Computed values

crystal & space group & case & lab value & functional & remark & result \\
\hline
Li$_{2}$KICl$_{2}$ & I$\bar{4}$2m, #121 & - & - & PET-MAD-S 1.6 (machine-learned potential) & - & formation energy -1.94 eV atom⁻¹ \\
Na2HI & P4/mmm & - & - & LDA & - & lowest Γ-point phonon frequency excluding acoustic modes (imaginary reported as negative) -183.1 1/cm \\
Mg$_{2}$Ta$_{2}$O$_{7}$ & Fd$\bar{3}$m, #227 & - & - & r2SCAN & - & Hill-averaged Poisson ratio 0.241; v$_{L}$ (polycrystal) 6.540 km/s; aggregate shear-wave velocity V$_{S}$ 3.822 km/s; Debye characteristic temperature from elastic data 550.8 K \\
L12 uranium trialuminide & - & +0.75% [001] uniaxial strain & - & PBEsol & not the ground state; doubtful & average Fermi velocity 1.908 10⁵ m/s \\
W$_{3}$Au & Pm$\bar{3}$n, #223 & uniaxial [111] strain of +1.6%, laterally clamped & - & rev-vdW-DF2 & doubtful & N(E) within ~0.2 eV of E$_{F}$ 0.652 states/eV per atom \\
lithium gallium nitride (Li$_{3}$GaN$_{2}$) & Ia$\bar{3}$, #206 & (110) biaxial strain, ε = -2% & unstrained Li3GaN2 (Ia-3): volume = 9.20 Å³/atom (diffraction) & r2SCAN & - & cell volume per atom 8.8 Å^3/atom \\
PbSn$_{2}$Mg$_{2}$Te$_{5}$ & I4mm, #107 & +3% [110] uniaxial strain & - & HSE06 & - & ⟨ε$_{⊥}$⟩ -0.268 % \\
Cd$_{2}$Y$_{3}$ & P4/mmm, #123 & under 6 GPa pressure & - & r2SCAN+rVV10 & - & N(E) within ~0.2 eV of E$_{F}$ 1.029 states/eV per atom \\
CsCl-type MnRh & - & 120° spiral spin structure & - & r2SCAN & - & theoretical E$_{gap}$ 0.00 eV \\
ε-Fe$_{3}$Ge & - & 90° spiral spin structure & Fe3Ge (hexagonal, P63/mmc): saturation moment per atom = 1.5 μB & LDA & - & total magnetic moment per atom 0.00 μ_B/atom \\
MnAl2 & P4/mmm & on the lattice of MnGa2 & - & optPBE-vdW & - & theoretical E$_{gap}$ 0.00 eV \\
BaCu2O2 & I41/amd & -1.5% biaxial strain in the (110) plane & - & rigid-ion Morse (force field) & doubtful: it relaxed to a cell whose proportions differ from the given one's by over 8% & strain energy 1.919 meV/atom; avg. in-plane stress (+ = tension) -1.279 GPa \\